DFT results

PET-OMat-S (machine-learned potential) run on Si4TaTi (space group F222, orthorhombic), -2% biaxial strain in the (010) plane finished: atomic volume = 14 A^3/atom
DFT (PBE) run on AsHgPt (space group P4/nmm, tetragonal), at 1.5 GPa finished: atomic volume = 19 A^3/atom
DFT (r2SCAN) run on InAlPSb (space group Pmm2), -1.5% biaxial strain in the (010) plane finished: atomic volume = 27 A^3/atom
SevenNet-l3i5 (machine-learned potential) run on BaO6SnZr2 (space group Pmm2, orthorhombic) finished: atomic volume = 15 A^3/atom
PBE+D3(BJ) run on wurtzite HgSe finished: atomic volume = 30 A^3/atom; vs observed: HgSe (F-43m): volume 28.07 Å³/atom (diffraction)
DFT (PBE) run on Ge7Si (space group Cmm2, orthorhombic) finished: atomic volume = 24 A^3/atom
DFT (PBEsol) run on TiPtCuAl3 (space group Amm2), at 1.5 GPa finished: atomic volume = 14 A^3/atom
MS2 run on Al2Ga2N3P (space group Pmm2, orthorhombic) finished: atomic volume = 13 A^3/atom
GFN1-xTB (tight binding) run on B4N3P (space group P-6m2) (remark: doubtful: it relaxed to a cell whose proportions differ from the given one's by over 8%) finished: atomic volume = 10 A^3/atom
DFT (r2SCAN) run on Al2Cu5Pt (space group R-3m, rhombohedral), at 6 GPa finished: atomic volume = 12 A^3/atom
DFT (PBEsol) run on CuLuSn (space group P6_3mc, hexagonal) finished: atomic volume = 20 A^3/atom
DFT (PBE) run on HfSiGeO6 (space group P2) finished: atomic volume = 18 A^3/atom
PET-OMat-S (machine-learned potential) run on zinc blende GeSi (space group F-43m, cubic) finished: atomic volume = 22 A^3/atom
DFT (PBE) run on BaCa2O9Ti3 (space group Cmmm, orthorhombic), at 3 GPa finished: atomic volume = 12 A^3/atom
MACE-MPA-0 (machine-learned potential) run on Bi2EuMg2 (space group P-3m1, trigonal), +0.8% biaxial strain in the (0001) plane finished: atomic volume = 32 A^3/atom; vs observed: unstrained Bi2EuMg2 (P-3m1): volume 30.90 Å³/atom (173 K, diffraction)
DFT (r2SCAN) run on N6Nb3Ta2Ti (space group P3m1, trigonal), +0.8% biaxial strain in the (0001) plane finished: atomic volume = 11 A^3/atom